Simulation summary

Q: What does DD-RSH-CAM give for VCoSi [F-43m]?
A: The calculated E_g is 1.31 eV.

Task: estimate the WC result for Na2Li2CaP2 [R-3m, rhombohedral] (on the lattice of Na2Li2SrP2).
Answer: calculated E_g 1.01 eV

Task: estimate the PBEsol result for Y2Ni2CSi2 [C2/m] (at 1.5 GPa).
Answer: calculated E_g 0.00 eV

Q: What does WC give for Hf2InN [P6_3/mmc, hexagonal]?
A: The calculated E_g is 0.00 eV.

Q: What does HSE06 give for AgTi4 [I4/mmm, tetragonal] (on the lattice of AgAl4)?
A: The calculated E_g is 0.00 eV.

Task: estimate the r2SCAN+SOC result for Ta4WRu [P4/mmm].
Answer: calculated E_g 0.00 eV

Task: estimate the HSEsol result for Ge2P3N [P2_1, monoclinic].
Answer: calculated E_g 0.00 eV

Q: What does r2SCAN give for CaAl3 [Fm-3m, cubic] (on the lattice of CaMg3)?
A: The calculated E_g is 0.00 eV.

Q: What does PBEsol give for ordered Ba0.5Ca0.5IrGe3 [Amm2, orthorhombic] (at 9 GPa)?
A: The calculated E_g is 0.00 eV.

Q: What does HSEsol give for ordered Cd0.8Zn0.2S0.6Se0.4 [R3m, rhombohedral]?
A: The calculated E_g is 1.68 eV.

Task: estimate the r2SCAN result for L12 CrNi3 (+2% uniaxial strain along [001]).
Answer: calculated E_g 0.00 eV

Q: What does optB88-vdW give for ZnZrN2 [I-42d, tetragonal]?
A: The calculated E_g is 1.97 eV.

Q: What does TPSS give for ScRh2NiB [P4/mmm, tetragonal] (+1.5% biaxial strain in the (110) plane)?
A: The calculated E_g is 0.00 eV.

Q: What does optB88-vdW give for Nb2VCuAu [I4mm, tetragonal]?
A: The calculated E_g is 0.00 eV.

Task: estimate the BEEF-vdW result for KZnSO4F [C2/c].
Answer: calculated E_g 3.80 eV

Q: What does HISS give for Be2PN3 [Cmc21]?
A: The calculated E_g is 7.11 eV.

Task: estimate the r2SCAN+D3(BJ)-ATM+SOC result for ordered In0.6Al0.4P0.4Sb0.6 [R3m, rhombohedral] (-1.5% biaxial strain in the (0001) plane).
Answer: calculated E_g 0.00 eV

Task: estimate the r2SCAN result for RbAuC2 [P4/mmm, tetragonal] (on the lattice of KAuC2).
Answer: calculated E_g 2.05 eV

Task: estimate the PBEsol+DMFT result for NiSi2 [Fm-3m] (+2.4% biaxial strain in the (111) plane).
Answer: calculated E_g 0.00 eV

Task: estimate the PBEsol result for RuPt3 [Pmmm] (on the lattice of RuIr3).
Answer: calculated E_g 0.00 eV

Task: estimate the TPSS result for InGa2AsNSb [P1, triclinic].
Answer: calculated E_g 0.00 eV

Task: estimate the HSE06 result for Ti5Ru4Al [P4/mmm, tetragonal].
Answer: calculated E_g 0.00 eV

Task: estimate the r2SCAN+SOC result for Mg4IrCu [I422, tetragonal] (at 10 GPa).
Answer: calculated E_g 0.00 eV

Q: What does r2SCANh give for K2CaCd2Te4 [C2/m, monoclinic]?
A: The calculated E_g is 2.27 eV.

Q: What does HSE03 give for TaMoGe2Si2 [Amm2]?
A: The calculated E_g is 0.00 eV.

Q: What does B3LYP+SOC give for MgHg4Se5 [R3m]?
A: The calculated E_g is 0.25 eV.

Task: estimate the DD-RSH-CAM result for KF [Fm-3m] (+1.6% biaxial strain in the (111) plane, other dimensions held).
Answer: calculated E_g 12.36 eV
Experimentally, unstrained KF (rocksalt, Fm-3m) has a band gap of 10.7 eV.

Task: estimate the HSE06 result for CsLuO2 [R-3m] (on the lattice of CsLaO2).
Answer: calculated E_g 3.71 eV

Q: What does RS-DDH give for In3AsS3 [Cm] (+1.5% uniaxial strain along [001])?
A: The calculated E_g is 1.18 eV.

Q: What does HSE06 give for MoW3C4 [Cm]?
A: The calculated E_g is 0.00 eV.

Task: estimate the HSE06 result for Ba2IrO4 [I4/mmm, tetragonal] (+1% biaxial strain in the (110) plane, other dimensions held).
Answer: calculated E_g 0.00 eV
In the lab, Ba2IrO4 (I4/mmm) shows a band gap of 0.11 eV (film, 295 K, optical absorption edge).

Task: estimate the PBEsol result for TaNbMoMn [Imm2, orthorhombic].
Answer: calculated E_g 0.00 eV